Task: estimate the MACE-MPA-0 (machine-learned potential) result for ScPb$_{2}$TaO$_{6}$ (Amm2).
Answer: G$_{VRH}$ 52.08 GPa, Young's modulus E in the Hill approximation 133.9 GPa, Poisson's ratio ν$_{H}$ in the Hill approximation 0.285, polycrystalline longitudinal sound velocity 4.500 km s⁻¹, S-wave velocity of the polycrystalline material 2.468 km s⁻¹ and Debye temperature (elastic) 337.5 K

Q: What does PET-MAD-S 1.6+D3(BJ) (machine-learned potential) give for Al$_{2}$TeSe (R3m)?
A: The G$_{VRH}$ is 16.81 GPa, the Young's modulus E in the Hill approximation is 41.40 GPa, the elastic constant C$_{11}$ is 81.15 GPa, the elastic constant C$_{12}$ is 18.96 GPa, the elastic constant C$_{13}$ is 8.77 GPa and the elastic constant C$_{33}$ is 28.49 GPa.

Q: What does PET-MAD-S 1.6 (machine-learned potential) give for HfNbN2 (Ama2)?
A: The G$_{VRH}$ is 184.1 GPa, the Young's modulus E in the Hill approximation is 436.2 GPa, the largest normal-mode wavenumber at the simulation cell's Brillouin-zone center is 674.1 cm-1, the ΔE relative to the P$\bar{6}$m2 configuration is 2.218 meV/atom, the Poisson's ratio ν$_{H}$ in the Hill approximation is 0.185 and the polycrystalline longitudinal sound velocity is 6.515 km s⁻¹.

Q: What does SevenNet-0 (machine-learned potential) give for ordered In0.5Ga0.5AlO3 (R32, rhombohedral) (R32 order with 100% unlike pairs)?
A: The G$_{VRH}$ is 74.74 GPa, the Young's modulus E in the Hill approximation is 199.0 GPa, the largest normal-mode wavenumber at the simulation cell's Brillouin-zone center is 682.9 cm-1, the ΔE relative to the R3 configuration is 28.52 meV/atom, the Poisson's ratio ν$_{H}$ in the Hill approximation is 0.332 and the polycrystalline longitudinal sound velocity is 7.378 km s⁻¹.

In experiments on InSb (F-43m), the shear modulus is 23 GPa (isotropic average). In experiments on InSb (zincblende, F-43m), the Young's modulus is 61.9 GPa (isotropic polycrystal average).
Task: estimate the DFT (PBE) result for wurtzite InSb (P6$_{3}$mc).
Answer: G$_{VRH}$ 19.03 GPa, Young's modulus E in the Hill approximation 48.68 GPa, elastic constant C$_{11}$ 64.26 GPa, elastic constant C$_{12}$ 25.94 GPa, elastic constant C$_{13}$ 18.77 GPa and elastic constant C$_{33}$ 75.03 GPa

Q: What does DFT (PBEsol) give for rock-salt ScN (Fm$\bar{3}$m)?
A: The G$_{VRH}$ is 167.0 GPa, the Young's modulus E in the Hill approximation is 397.5 GPa, the elastic constant C$_{11}$ is 428.6 GPa, the elastic constant C$_{12}$ is 106.4 GPa, the elastic constant C$_{44}$ is 171.0 GPa and the Poisson's ratio ν$_{H}$ in the Hill approximation is 0.190.

Task: estimate the PET-OMat-S (machine-learned potential) result for ThBiTe (P4/nmm).
Answer: G$_{VRH}$ 27.44 GPa, Young's modulus E in the Hill approximation 72.20 GPa, elastic constant C$_{11}$ 95.99 GPa, elastic constant C$_{12}$ 68.24 GPa, elastic constant C$_{13}$ 36.69 GPa and elastic constant C$_{33}$ 113.9 GPa

Task: estimate the MACE-MPA-0+D3(BJ) (machine-learned potential) result for CdZnAl$_{4}$O$_{8}$ (F$\bar{4}$3m).
Answer: G$_{VRH}$ 77.17 GPa, Young's modulus E in the Hill approximation 203.7 GPa, elastic constant C$_{11}$ 245.6 GPa, elastic constant C$_{12}$ 159.1 GPa, elastic constant C$_{44}$ 113.7 GPa and Poisson's ratio ν$_{H}$ in the Hill approximation 0.319

Q: What does PET-OMAD-S (machine-learned potential) give for NbSiC$_{2}$ (P3m1)?
A: The G$_{VRH}$ is 67.80 GPa, the Young's modulus E in the Hill approximation is 182.3 GPa, the elastic constant C$_{11}$ is 320.6 GPa, the elastic constant C$_{12}$ is 108.3 GPa, the elastic constant C$_{13}$ is 137.2 GPa and the elastic constant C$_{33}$ is 360.1 GPa.

Q: What does SevenNet-l3i5 (machine-learned potential) give for MoWN2 (P3m1)?
A: The G$_{VRH}$ is 87.84 GPa, the Young's modulus E in the Hill approximation is 243.2 GPa, the largest normal-mode wavenumber at the simulation cell's Brillouin-zone center is 622.4 cm-1, the E − E(P$\bar{6}$m2 order, 8% unlike pairs) is 6.224 meV/atom, the Poisson's ratio ν$_{H}$ in the Hill approximation is 0.384 and the polycrystalline longitudinal sound velocity is 6.182 km s⁻¹.

Task: estimate the PET-OMat-S (machine-learned potential) result for LiPd$_{2}$FeO$_{4}$ (C2/m).
Answer: G$_{VRH}$ 60.58 GPa and Young's modulus E in the Hill approximation 152.5 GPa

In experiments on AlAs (F-43m), the shear modulus is 42.4 GPa and the Young's modulus is 116 GPa.
Q: What does DFT (r2SCAN) give for AlAs (Pa-3)?
A: The G$_{VRH}$ is 50.77 GPa, the Young's modulus E in the Hill approximation is 123.8 GPa, the elastic constant C$_{11}$ is 138.6 GPa, the elastic constant C$_{12}$ is 41.15 GPa and the elastic constant C$_{44}$ is 52.18 GPa.

Q: What does SevenNet-0 (machine-learned potential) give for Sr2ZrSnO6 (P4mm)?
A: The G$_{VRH}$ is 55.66 GPa, the Young's modulus E in the Hill approximation is 147.3 GPa, the elastic constant C$_{11}$ is 282.5 GPa, the elastic constant C$_{12}$ is 76.07 GPa, the elastic constant C$_{13}$ is 73.80 GPa and the elastic constant C$_{33}$ is 240.3 GPa.

Measurements on NbP (I41md) find a C11 of 350 GPa (tetragonal non-centrosymmetric, single crystal, 77 K, ultrasound pulse-echo) and a C33 of 280 GPa (tetragonal, 1.8 K, ultrasound pulse-echo with density).
Task: estimate the DFT (PBEsol) result for NbP (I4$_{1}$md).
Answer: G$_{VRH}$ 110.7 GPa, Young's modulus E in the Hill approximation 281.0 GPa, elastic constant C$_{11}$ 347.1 GPa, elastic constant C$_{12}$ 173.5 GPa, elastic constant C$_{13}$ 131.9 GPa and elastic constant C$_{33}$ 283.4 GPa

Task: estimate the DFT (PBEsol) result for KAs$_{4}$O$_{6}$I (P6/mmm).
Answer: G$_{VRH}$ 15.87 GPa, Young's modulus E in the Hill approximation 41.71 GPa, elastic constant C$_{11}$ 145.1 GPa, elastic constant C$_{12}$ 52.15 GPa and elastic constant C$_{13}$ 8.44 GPa

Task: estimate the SevenNet-l3i5 (machine-learned potential) result for In$_{4}$Ga$_{3}$As$_{7}$ (R3m) (R3m order with 29% unlike pairs).
Answer: G$_{VRH}$ 24.08 GPa, Young's modulus E in the Hill approximation 62.45 GPa, elastic constant C$_{11}$ 85.07 GPa, elastic constant C$_{12}$ 34.45 GPa, elastic constant C$_{13}$ 32.31 GPa and elastic constant C$_{33}$ 92.83 GPa